DFT (PBE) predicts that orthorhombic Ga4STe3 in Cmmm, no. 65 has a calculated density of 5.276 g/cc, a mean nearest-neighbor separation of 2.746 angstrom, an a-axis lattice constant of 6.611 angstrom, a lattice parameter b of 11.48 angstrom, a cell length c of 11.50 angstrom and a mean first-shell distance at the Ga site of 2.967 angstrom. In experiments on SnO2 (Pbcn), a = 4.714, b = 5.727, c = 5.214 Å (powder, X-ray diffraction, on the paper's own axes). In experiments on SnO2 (cassiterite (rutile type), P42/mnm), the density is 6.8 g/cm³. DFT (PBE) gives α-PbO2-type tin(IV) oxide a calculated density of 6.742 g/cc, a mean nearest-neighbor separation of 2.066 angstrom, an a-axis lattice constant of 4.794 angstrom, a lattice parameter b of 5.830 angstrom, a cell length c of 5.312 angstrom and a d_min(Sn–any atom) of 2.066 angstrom. DFT (PBEsol) gives tetragonal EuO2SSn in P4/mmm, no. 123 a calculated density of 6.584 g/cc, a mean nearest-neighbor separation of 2.312 angstrom, an a-axis lattice constant of 4.099 angstrom, a cell length c of 5.024 angstrom and an average distance from the Sn site to its 4 nearest neighbors of 2.050 angstrom. r2SCAN meta-GGA predicts that monoclinic CGe4Si7 in Cm, no. 8 has a calculated density of 3.624 g/cc, a mean nearest-neighbor separation of 2.235 angstrom, an a-axis lattice constant of 14.05 angstrom, a lattice parameter b of 3.750 angstrom, a cell length c of 9.039 angstrom and an interaxial angle β in the conventional cell of 106.2 degrees. r2SCAN meta-GGA gives orthorhombic AuIn4 in Ccce, no. 68 a calculated density of 8.740 g/cc, a mean nearest-neighbor separation of 2.860 angstrom, an a-axis lattice constant of 6.429 angstrom, a lattice parameter b of 12.07 angstrom, a cell length c of 6.427 angstrom and an average distance from the In site to its 4 nearest neighbors of 2.976 angstrom. r2SCAN meta-GGA gives cubic Hf3N4Ti in Pm-3m, no. 221 (-1.5% (001) biaxial strain) a calculated density of 12.25 g/cc, a mean nearest-neighbor separation of 2.196 angstrom, a min. Hf–1NN distance of 2.196 angstrom, a d_max from Hf to its first coordination shell of 2.245 angstrom and an ε⊥ (normal to the (001) plane) of 0.692 %. DFT-LDA gives half-Heusler GeHfPt a calculated density of 13.26 g/cc, a mean nearest-neighbor separation of 2.628 angstrom, an a-axis lattice constant of 6.068 angstrom and an average distance from the Hf site to its 4 nearest neighbors of 2.628 angstrom. DFT (PBE) predicts that orthorhombic Ge3O8Si in Immm, no. 71 has a calculated density of 5.556 g/cc, a mean nearest-neighbor separation of 1.856 angstrom, an a-axis lattice constant of 6.244 angstrom, a lattice parameter b of 6.277 angstrom and a cell length c of 11.41 angstrom. DFT (PBE) predicts that tetragonal BiO6Pb2Y in P4/mmm, no. 123 has a calculated density of 8.383 g/cc, a mean nearest-neighbor separation of 2.272 angstrom, an a-axis lattice constant of 4.336 angstrom, a cell length c of 8.516 angstrom and an average distance from the Y site to its 6 nearest neighbors of 2.183 angstrom. r2SCAN meta-GGA predicts that ScGa2Y3N6 in C2/m has a calculated density of 5.967 g/cc, a mean nearest-neighbor separation of 2.278 angstrom, an a-axis lattice constant of 5.728 angstrom, a lattice parameter b of 9.881 angstrom, a cell length c of 5.607 angstrom and an interaxial angle β in the conventional cell of 110.2 degrees. DFT (PBEsol) gives tetragonal CoNi2Ru3Si3 in I-4m2, no. 119 a calculated density of 7.716 g/cc, a mean nearest-neighbor separation of 2.343 angstrom, an a-axis lattice constant of 3.853 angstrom, a cell length c of 16.35 angstrom and an average distance from the Ru site to its 4 nearest neighbors of 2.360 angstrom. DFT (PBE) gives hexagonal CInNbTi in P63mc, no. 186 a calculated density of 7.170 g/cc, a mean nearest-neighbor separation of 2.369 angstrom, an a-axis lattice constant of 3.144 angstrom, a cell length c of 14.48 angstrom and an average distance from the Ti site to its 3 nearest neighbors of 2.122 angstrom. DFT (PBE) gives trigonal CdCo3Mg2O6 in P3m1, no. 156 a calculated density of 5.890 g/cc, a mean nearest-neighbor separation of 2.142 angstrom, an a-axis lattice constant of 3.042 angstrom, a cell length c of 15.26 angstrom and an average distance from the Co site to its 6 nearest neighbors of 2.147 angstrom. DFT (PBE) gives rhombohedral Hg4MgS5 in R3m, no. 160 a calculated density of 6.256 g/cc, a mean nearest-neighbor separation of 2.558 angstrom, an a-axis lattice constant of 4.203 angstrom, a cell length c of 51.36 angstrom and an average distance from the Hg site to its 4 nearest neighbors of 2.590 angstrom. DFT (PBE) gives TmMn2B2C in I4/mmm a calculated density of 7.461 g/cc, a mean nearest-neighbor separation of 1.886 angstrom, an a-axis lattice constant of 3.558 angstrom, a cell length c of 10.98 angstrom and an average distance from the Mn site to its 4 nearest neighbors of 2.186 angstrom. In the lab, Ru2Si (orthorhombic, Pnma) shows a density of 9.75 g/cm³. DFT (PBEsol) predicts that hexagonal Ru2Si in P-62m, no. 189 has a calculated density of 9.620 g/cc, a mean nearest-neighbor separation of 2.355 angstrom, an a-axis lattice constant of 6.034 angstrom, a cell length c of 3.780 angstrom and a mean first-shell distance at the Ru site of 2.628 angstrom. DFT (PBE) gives tetragonal Al2BiLaO6 in P4/mmm, no. 123 a calculated density of 7.521 g/cc, a mean nearest-neighbor separation of 2.056 angstrom, an a-axis lattice constant of 3.804 angstrom, a cell length c of 7.596 angstrom and an average distance from the Bi site to its 12 nearest neighbors of 2.690 angstrom. rev-vdW-DF2 gives WTiSTe3 in P3m1 a calculated density of 7.487 g/cc, a mean nearest-neighbor separation of 2.656 angstrom, an a-axis lattice constant of 3.480 angstrom, a cell length c of 13.67 angstrom and an average distance from the Ti site to its 6 nearest neighbors of 2.751 angstrom. DFT (PBE) predicts that cubic LuMg3 in Pm-3m, no. 221 has a calculated density of 4.191 g/cc, a mean nearest-neighbor separation of 3.263 angstrom, an a-axis lattice constant of 4.614 angstrom and an average distance from the Mg site to its 12 nearest neighbors of 3.263 angstrom. In experiments on BaH2 (Pnma), the density is 4.21 g/cm³ (273 K, printed as specific gravity). r2SCAN meta-GGA gives cubic barium dihydride (BaH2) in Fm-3m, no. 225 a calculated density of 3.598 g/cc, a mean nearest-neighbor separation of 2.754 angstrom, an a-axis lattice constant of 6.360 angstrom and an average distance from the Ba site to its 8 nearest neighbors of 2.754 angstrom. DFT (PBE) gives Ca2ZrSnO6 in P4/mmm a calculated density of 4.640 g/cc, a mean nearest-neighbor separation of 2.207 angstrom, an a-axis lattice constant of 4.115 angstrom, a cell length c of 8.161 angstrom and an average distance from the Ca site to its 12 nearest neighbors of 2.902 angstrom. DFT (PBEsol) gives orthorhombic As3BIn2 in Imm2, no. 44 a calculated density of 5.723 g/cc, a mean nearest-neighbor separation of 2.275 angstrom, an a-axis lattice constant of 3.915 angstrom, a lattice parameter b of 11.91 angstrom, a cell length c of 5.789 angstrom and an average distance from the B site to its 4 nearest neighbors of 2.159 angstrom. DFT (PBEsol) predicts that hexagonal Co2Ga9K in P6/mmm, no. 191 has a calculated density of 6.316 g/cc, a mean nearest-neighbor separation of 2.515 angstrom, an a-axis lattice constant of 7.914 angstrom, a cell length c of 3.803 angstrom and a mean first-shell distance at the Ga site of 2.748 angstrom. DFT (PBEsol) gives orthorhombic Co3PdSi8 in Pmmm, no. 47 a calculated density of 5.328 g/cc, a mean nearest-neighbor separation of 2.311 angstrom, an a-axis lattice constant of 3.785 angstrom, a lattice parameter b of 5.530 angstrom, a cell length c of 7.563 angstrom and an average distance from the Pd site to its 8 nearest neighbors of 2.452 angstrom.